First-principles data

| Crystal | Space group | System | Method | Remark | Result | experiment |
|---|---|---|---|---|---|---|
| Mg2CaSn2S5 | I4/mmm | (100) surface, 4.0 Å film | DFT-PBE | - | CBM depth below vacuum 2.98 eV | - |
| Ca2ScVO6 | I4/m | - | CHGNet 0.3.0 (machine-learned potential) | - | maximum zone-centre phonon frequency ω_max of the modelled cell 807.1 cm-1 | - |
| NaIO₂F₂ | Cmcm, no. 63 | Pb_Na, 1 in 4 | DFT-r2SCAN | doubtful | total spin moment per cell 0.335 Bohr magnetons; largest atomic spin magnetic moment 0.078 Bohr magnetons | - |
| MnCoSn2 | Fm-3m | - | DFT-PBEsol | not the ground state | average DOS within approximately ±0.4 eV of the Fermi level 1.193 states/eV per atom; spin polarisation in the vicinity of the Fermi level -39.29 %; largest atomic spin magnetic moment 2.532 Bohr magnetons | - |
| TiNbSi₄ | F222, no. 22 | (110) facet, 4.1 Å film | DFT-PBE | doubtful: it includes the strain energy of another functional's geometry | E_surf 2.09 J m⁻² | - |
| CsSrCl3 | Cmcm | - | DFT-PBEsol | - | mean atomic volume 33.2 A^3/atom | - |
| NaYBi | I4/mmm, no. 139 | (100) facet, 9.0 Å film | DFT-PBE | - | average DOS within approximately ±0.2 eV of the Fermi level 0.846 states/eV per atom | - |
| CdZn3O4 | P3m1 | neutral Cd vacancy (site 2 of 2), 48-atom cell | HSE03 | - | calculated maximum gap around the Fermi energy 0.891 eV; calculated E_LUMO − E_HOMO 0.000 eV; largest atomic spin magnetic moment 0.491 Bohr magnetons | CdZn3O4 (alloy, P63mc): band gap = 2.46 eV (film, near-band-edge luminescence) |
| HgZn₄S₅ | R3m, no. 160 | (112̄0) facet, 7.7 Å film | DFT-PBEsol | - | nearest-neighbor distance averaged over all atoms 2.291 Å; film thickness measured between the outermost atomic centers 6.808 Å; separation of the closest pair of atoms 2.249 Å | - |
| SiGe | Ama2 | - | DFT-PBE | - | mean atomic volume 22.0 A^3/atom | - |
| BAs | P6₃/mmc, no. 194 | 2D form, 1 layer | r2SCAN+rVV10 | - | cleavage energy 0.29 J m⁻² | - |
| CuSe2 | Pa-3 | neutral Se vacancy, 24-atom cell | DFT-PBEsol | - | average nearest-neighbor outward relaxation at the defect site 0.092 Å; max. displacement of host atoms 0.137 Å | - |
| ScGa3Al2N6 | Cm | - | DFT-r2SCAN | - | reciprocal of the direction-averaged inverse hole effective mass 1.520 m_0 | - |
| Ga₂TeSe | P6₃mc, no. 186 | 2D form, 3 layers | HSE06@PBE | - | calculated band-gap energy 1.28 eV | GaTe0.5Se0.5 (alloy, monoclinic, C2/m): band gap = 1.8 eV (nanostructure, photoluminescence) |
| FeS2 | - | (001) film, about 8 Å thick, with Se for the outermost S | DFT (LDA) | - | CBM depth below vacuum 4.68 eV | - |
| Ge₇Si₅ | Cm, no. 8 | In_Si (site 5 of 5), 6.67% In | DFT-r2SCAN | - | lattice parameter along the a axis 14.71 Å; lattice constant b 3.933 Å; cell length c 9.439 Å; mean dopant-site bond length (CN = 4) 2.551 Å; relative variation of the volume per atom 1.585 % | - |
| Ge₃C | - | (112̄0) thin film, about 7 Å thick, with Sn for the outermost Ge | HSE06+D3(BJ) | doubtful: the step to a band edge, which was taken from another method's bands, may not hold here | calculated band-gap energy 0.31 eV | - |
| Ta₃Nb₃AsP₅ | Cm, no. 8 | - | PET-OMat-S (machine-learned potential) | - | polycrystalline transverse sound velocity 3.473 km s⁻¹; Debye temperature ΘD from the average sound velocity 453.4 K | - |
| Lu₂Sc₃N₅ | Immm, no. 71 | (010) facet, 6.9 Å film | DFT-PBE | - | nearest-neighbor distance averaged over all atoms 2.236 Å; film thickness measured between the outermost atomic centers 4.540 Å; separation of the closest pair of atoms 2.213 Å | - |
| Tl₂O | R3̄m, no. 166 | 2D form, 2 layers | rev-vdW-DF2 | - | CBM effective mass 0.12 m_0 | - |
| In₅P₄As | R3m, no. 160 | (112̄0) facet, 6.4 Å film | DFT-PBE | - | E_surf 0.58 J m⁻² | - |
| ZrWS₂ | Pmm2, no. 25 | neutral Zr_W, 32-atom cell | revPBE | - | average DOS within approximately ±0.4 eV of the Fermi level 0.520 states/eV per atom | - |
| Sb₄SeTe₅ | P1̄, no. 2 | neutral V_Te (site 1 of 3), 30-atom cell, from the pure elements | PET-OMat-S (machine-learned potential) | doubtful: it includes the strain energy of another functional's geometry | ΔEf 1.13 eV | - |
| TiBiFe₂O₆ | R3, no. 146 | - | revPBE | not the ground state | largest atomic spin magnetic moment 3.558 Bohr magnetons | - |
| RuCo₂ | C2/m, no. 12 | (001) facet, 11.4 Å film | DFT-PBEsol | - | nearest-neighbor distance averaged over all atoms 2.444 Å; film thickness measured between the outermost atomic centers 10.66 Å; separation of the closest pair of atoms 2.405 Å | - |
| ilmenite-type MgGeO₃ | R3̄, no. 148 | - | DFT (LDA) | - | calculated band-gap energy 4.20 eV | MgGeO3 (Pbca): optical gap = 5.68 eV (polycrystal, 295 K, diffuse reflectance) |
| TiVSi4 | P21/m | - | DFT-PBE | - | lattice parameter along the a axis 6.844 Å; lattice constant b 3.566 Å; cell length c 6.973 Å | - |
| 3C-SiC | - | - | PBE+D3(BJ) | doubtful: it includes the strain energy of another functional's geometry | formation energy per atom -0.32 eV atom⁻¹ | formation enthalpy = -65.3 kJ/mol, or -0.338 eV/atom (cubic, beta, 298.15 K) |
| IrNiGaBi | Pmn2₁, no. 31 | (100) facet, 3.9 Å film | DFT-PBEsol | - | vacuum work function 4.04 eV | - |
| Sc₄O₃Se₂S | C2, no. 5 | (100) facet, 17.5 Å film | DFT-PBE | doubtful: the cells may differ in a second way, such as a distortion that only some of them made, so their differences needn't come from the stated change | CBM depth below vacuum 3.25 eV | - |
| Sr₂OS | R3̄m, no. 166 | (112̄0) facet, 7.8 Å film | PBE0@PBE | - | CBM depth below vacuum 1.35 eV | - |
| TiWO₄ | I4̄m2, no. 119 | - | AM05 | - | average DOS within approximately ±0.2 eV of the Fermi level 0.316 states/eV per atom | - |